DFT results

Formula	Space group	System	Functional	Remark	Result	measured
zirconium platinum oxide ZrPtO4	I4_1md	-	SCAN	-	hole mass (harmonic mean over directions) 1.556 m_e	-
Ce2CoIr3B4C2	C222	-	SevenNet-l3i5 (machine-learned potential)	-	volume 12.4 Å³/atom	-
AlB2-type PuB2	P6/mmm	+2% uniaxial strain along [0001]	v2-sregTM	not the ground state	density of states within about 0.2 eV of the Fermi level 1.070 states/eV per atom; mean Fermi velocity 2.000 10⁵ m/s; spin polarisation near the Fermi level 62.16 %; largest spin moment on one atom 3.923 μB	-
tungsten hafnium carbide W2Hf3C5	R-3m	-	DFT (PBEsol)	-	volume 11.3 Å³/atom	-
magnesium indium hafnium oxide MgIn2HfO6	R-3	-0.5% uniaxial strain along [1-100]	optB88-vdW	-	electron effective mass 0.34 m_e	-
intermetallic Co2AgSn4	R-3m	-	DFT (PBEsol)	-	elastic constant C33 177.0 GPa; elastic constant C44 53.71 GPa; Poisson's ratio (Hill average) 0.307; longitudinal speed of sound in a polycrystal 4.350 km/s; transverse speed of sound in a polycrystal 2.296 km/s; elastic Debye temperature 285.8 K	-
barium strontium titanium oxide BaSrTi2O6	Pmm2	-	vdW-DF-cx	-	calculated smallest direct gap 2.374 eV	BaSrTi2O6 (alloy, Pm-3m): smallest direct gap 3.96 eV (film, optical transmittance)
WAu4	R-3m	-	PET-OMat-S (machine-learned potential)	-	volume 17.4 Å³/atom	-